* rhombohedral Co₃Cu₅ in #166: DFT-r2SCAN cell volume per atom 11.2 Å^3/atom
* rhombohedral Ba₄Zr₃Ti(BO₃)₈ in #167: r2SCAN+rVV10 cell volume per atom 12.7 Å^3/atom
* monoclinic Ni₂ZrS₄ in #11: r2SCAN+rVV10 cell volume per atom 16.3 Å^3/atom
* rhombohedral Co₂Sc₂Se₅ in #166: r2SCAN+rVV10 cell volume per atom 22.1 Å^3/atom
* Li3NbO3 in R-3: DFT-r2SCAN cell volume per atom 9.4 Å^3/atom
* monoclinic Cr₂Sn₂S₅ in #7: r2SCAN+rVV10 cell volume per atom 20.7 Å^3/atom
* monoclinic Zn₃Sb₂P₄ in #7: r2SCAN+rVV10 cell volume per atom 22.7 Å^3/atom
* monoclinic Pb₃Cu₃(PO₄)₄ in #15: r2SCAN+rVV10 cell volume per atom 13.3 Å^3/atom
* monoclinic manganese disulphide in #11: vdW-DF3-opt2 cell volume per atom 16.5 Å^3/atom [experiment: MnS2 (Pa-3): volume = 18.76 Å³/atom (diffraction)]
* BiGa2O5 in C2/c: r2SCAN+rVV10 cell volume per atom 11.6 Å^3/atom
* tetragonal NaLa₂Cu₃O₆ in #123: DFT-HSE06 cell volume per atom 14.0 Å^3/atom
* hexagonal CsLiMgH₄ in #186: DFT-r2SCAN cell volume per atom 15.0 Å^3/atom
* CoPt2 in I41/amd: DFT-r2SCAN cell volume per atom 14.2 Å^3/atom
* tetragonal Sr₄Ti₃VN₈ in #99: revTPSS cell volume per atom 14.3 Å^3/atom
* orthorhombic NiTiTe₂ in #53: r2SCAN+rVV10 cell volume per atom 22.7 Å^3/atom
* cubic Sc₄Mn₂CH in #227, no spin: DFT-r2SCAN cell volume per atom 14.6 Å^3/atom
* triclinic CoIrO₃ in #2: r2SCAN+U cell volume per atom 11.6 Å^3/atom
* monoclinic BiInSe₂ in #12: r2SCAN+rVV10 cell volume per atom 30.1 Å^3/atom
* LaCo2As3 in I4/mmm: r2SCAN+rVV10 cell volume per atom 19.4 Å^3/atom
* ZnZrN2 in R-3m: r2SCANh cell volume per atom 11.3 Å^3/atom
* hexagonal YCuZn₄ in #187: DFT-r2SCAN cell volume per atom 16.1 Å^3/atom
* cubic InTa₃N₆ in #206: DFT-r2SCAN cell volume per atom 12.1 Å^3/atom
* Tl2MgSnTe4 in P4/nbm: r2SCAN+rVV10 cell volume per atom 32.7 Å^3/atom
* triclinic YMn₂Co in #2: DFT-r2SCAN cell volume per atom 17.6 Å^3/atom
* In2Si in C2/m, no spin: DFT-r2SCAN cell volume per atom 24.9 Å^3/atom
* Cm2AgAl in Fm-3m: DFT-r2SCAN cell volume per atom 24.8 Å^3/atom
* monoclinic Zn₃O in #5: DFT-r2SCAN cell volume per atom 13.2 Å^3/atom
* monoclinic Y₂ZrGeSe₆ in #13: r2SCAN+rVV10 cell volume per atom 27.4 Å^3/atom
* monoclinic Te₂S₃ in #5: r2SCAN+rVV10 cell volume per atom 28.6 Å^3/atom
* CaAs2Se4 in P21/c: DFT-r2SCAN cell volume per atom 28.1 Å^3/atom
* hexagonal Cr₂CuAs₂ in #187: r2SCAN+rVV10 cell volume per atom 16.4 Å^3/atom
* trigonal PdTiS₂ in #156: r2SCAN+rVV10 cell volume per atom 17.4 Å^3/atom